{"compound": "Fe2PtPdNi2", "space_group": "P4/mmm", "method": "SCAN", "magnetic moment per atom [μB per atom]": 1.4}
{"compound": "ZrAu4", "space_group": "I4/m", "method": "PET-OMAD-S (machine-learned potential)", "minimum optical phonon frequency ω_min at the Γ point (imaginary modes negative) [cm⁻¹]": 78.85}
{"compound": "Sc3Al2N5", "space_group": "I-4m2", "system": "fixed Sc3Ga2N5 cell", "method": "vdW-DF", "calculated bandgap energy [eV]": 2.2}
{"compound": "C4H6N2O4", "space_group": "P-1", "method": "r²SCAN+D3(BJ)", "unit-cell parameter a [Å]": 5.457, "length of lattice vector b [Å]": 7.020, "c-axis length [Å]": 8.114, "density ρ [g/cm3]": 1.743, "average nearest-neighbour interatomic distance [Å]": 1.130, "shortest center-to-vertex distance in the C coordination polyhedron [Å]": 1.084, "expt.": "a = 5.503, b = 7.058, c = 8.272 Å (single crystal, 150 K, single-crystal X-ray diffraction, on the paper's own axes)"}